r2SCAN gives Hg3SeTe2 (space group I-4m2) (pressure: 6 GPa) a volume per atom of 30.2 Å³/atom. In experiments on C12H10Cl2HgN2O4 (P-1) at ambient pressure, the volume is 11.63 Å³/atom (298 K, diffraction). rVV10 gives C12H10Cl2HgN2O4 (space group P-1) (pressure: 2 GPa) a volume per atom of 10.1 Å³/atom. HSE06 gives Zn3Cd2Se3Te2 (space group R3m) (pressure: 2 GPa) a volume per atom of 26.8 Å³/atom. PET-OMat-S (machine-learned potential) predicts that the Fe-Ni-Al-Ga compound Fe2Ni12AlGa (space group I4/mmm) has a volume per atom of 11.2 Å³/atom. PET-OMat-S (machine-learned potential) gives the magnesium cobalt oxide MgCo2O3 (space group Cmmm) a volume per atom of 11.1 Å³/atom. As measured, C10H9N3 (P-1) has a volume of 10.40 Å³/atom (200 K, diffraction). r2SCAN+D3(BJ) predicts that C10H9N3 (space group P-1) has a volume per atom of 9.7 Å³/atom. r2SCAN gives SrMgS2 (space group Pmmn) a volume per atom of 23.3 Å³/atom. When unstrained Sn (I41/amd) is measured, the volume is 27.05 Å³/atom (diffraction). r2SCAN+D3(BJ) gives Sn (space group Cmcm) (-3% biaxial strain in the (001) plane) a volume per atom of 36.1 Å³/atom. PBEsol predicts that Zn5STe4 (space group Imm2) has a volume per atom of 26.0 Å³/atom. LDA predicts that Al3Ga5NSb7 (space group Pmm2) has a volume per atom of 25.5 Å³/atom. PET-MAD-S 1.6 (machine-learned potential) gives the Y-Co-Ni-Sn compound Y4CoNi3Sn2 (space group Cm) a volume per atom of 20.3 Å³/atom. PBEsol predicts that the chromium iron gold nitride CrFe2AuN (space group P4/mmm) has a volume per atom of 11.3 Å³/atom.